Simulation summary

In2Sb6Se6Te5S, isolated sheet | PBEsol | formation energy: -0.19 eV per atom
rhombohedral GaAlIn2S6 [R3] | PBEsol | lattice constant a: 6.330 Å | lattice constant c: 16.93 Å
orthorhombic Zn2HgSe3 [Imm2] | PBEsol | lowest optical phonon at the zone centre (negative if imaginary): 33.54 cm⁻¹
ilmenite sodium antimonate(10-11) surface, film 4.5 angstroms in thickness | PBE+D3(BJ) | calculated band gap: 2.31 eV [experiment: bulk NaSbO3 (ilmenite, R-3): band gap 3.6 eV]
CuAu-ordered Ga2SbAs [P-4m2] | PBEsol | density: 5.463 g/cm³ | mean distance to the nearest neighbour: 2.522 Å | mean distance from As to its 4 nearest neighbours: 2.493 Å | mean distance from Sb to its 4 nearest neighbours: 2.611 Å
orthorhombic strontium iodide [Pnma], neutral vacancy on the iodine sublattice (3-fold site), periodic cell with 24 atoms | HSE06@PBE | calculated widest gap near the Fermi level: 3.267 eV | calculated gap between filled and empty levels: 0.725 eV | net spin moment of the cell: 1 μB | largest spin moment on one atom: 0.031 μB
trigonal SnGeSi [P-3m1] | PBE | density of states within about 0.4 eV of the Fermi level: 0.071 states/eV per atom
tetragonal Zn2CaGe2 [P4/nmm] | PET-OMAD-S (machine-learned potential) | volume: 18.7 Å³ per atom [experiment: Zn2CaGe2 (I4/mmm): volume 19.23 Å³/atom (diffraction)]
orthorhombic Mg6S3SeTe2 [Pmm2] | HSE06 | calculated widest gap near the Fermi level: 2.788 eV | calculated gap between filled and empty levels: 2.788 eV
stishovite (SiO2) [P42/mnm] | PBEsol | calculated smallest direct gap: 5.318 eV [experiment: optical gap 8.75 eV (single crystal, 290 K, optical absorption threshold)]
A15 GaMo3 [Pm-3n], neutral gallium-on-molybdenum antisite, 32-atom host supercell, Ga-rich regime | MACE-MPA-0 (machine-learned potential) | formation energy: 0.41 eV
ZrTiS3Se [P3m1] | r2SCAN+D3(BJ) | lattice constant a: 3.577 Å | lattice constant c: 11.66 Å
trigonal SnSSe [P3m1], niobium atom occupying a tin lattice site (site 2 of 2), 12.5% Nb doping | PBE+D3(BJ) (remark: doubtful: the moment doesn't fit the electron count, so bands are partly filled on this k-mesh) | calculated gap between filled and empty levels: 0.000 eV
monoclinic GaIn5Se6 [Cm] | PBE+D3(BJ) | formation energy: -0.49 eV per atom
trigonal W2Se3Te [P3m1], neutral interstitial hydrogen, periodic cell with 24 atoms | rev-vdW-DF2 | calculated widest gap near the Fermi level: 0.480 eV | calculated gap between filled and empty levels: 0.000 eV
Ta3Se5S, isolated sheet | PBEsol (remark: doubtful) | density of states within about 0.4 eV of the Fermi level: 0.469 states/eV per atom